Simulation summary

When a (31-3)-oriented Zr4PtSi4 surface (space group C2/m) is calculated with DFT-r2SCAN, the work function Φ is 3.81 eV.
We ran r2SCAN+U+rVV10 on NiWO4 (space group Pc) and found that its ΔEf is -1.86 eV/atom. Measurements on NiWO4 (P2/c) find a formation enthalpy of -1130 kJ/mol (298 K, Kubaschewski's thermochemical tables).
When Gd2Mo2O7 (space group I41/a) is calculated with r2SCAN+U, the B0 is 194 GPa. In experiments on Gd2Mo2O7 (Fd-3m), the bulk modulus is 151.8 GPa (powder, 295 K, synchrotron XRD in a diamond anvil cell).
When a (0001)-oriented Fe3Pt4 surface (space group R3) is calculated with DFT-r2SCAN, the surface formation energy is 1.71 J m-2.
When AgGaSn2Bi4 (space group I-42m) is calculated with r2SCAN+rVV10, the mass density is 7.34 g cm⁻³, the formation energy with respect to competing phases is 137 meV/atom, the cohesive energy (E_coh) is 2.78 eV/atom and the density of states at the Fermi level is 0.13 per eV per atom.
We ran r2SCAN+U on KFe2(HSeO3)(SeO3)3 (space group P2) and found that its computed band gap Eg is 2.48 eV.
When MgHg4Zn3S8 (space group P-4) (light: 638, lifetime: 1, gap: HSE06, bands: semilocal) is calculated with HSE06, with r2SCAN's spin-orbit correction, the computed band gap Eg in the photovoltaic cell is 1.80 eV.
We ran r2SCAN+rVV10 on ErYO2(SeO4) (space group P21/m) and found that its mass density is 6.23 g cm⁻³ and its formation energy with respect to competing phases is -3 meV/atom.
When Sr2YGaO5 (space group Cc) is calculated with r2SCAN+U, the ΔEf is -3.06 eV/atom.
We ran r2SCAN+rVV10 on Bi2Cu2Se5 (space group P63/mmc) and found that its cell volume per atom is 24.6 Å³ per atom.
We ran DFT-r2SCAN on V2RuAg (space group I4/mmm) and found that its computed band gap Eg is 0.00 eV.
We ran DFT-r2SCAN on CrTiO4 (space group P21/c) and found that its cell volume per atom is 9.9 Å³ per atom.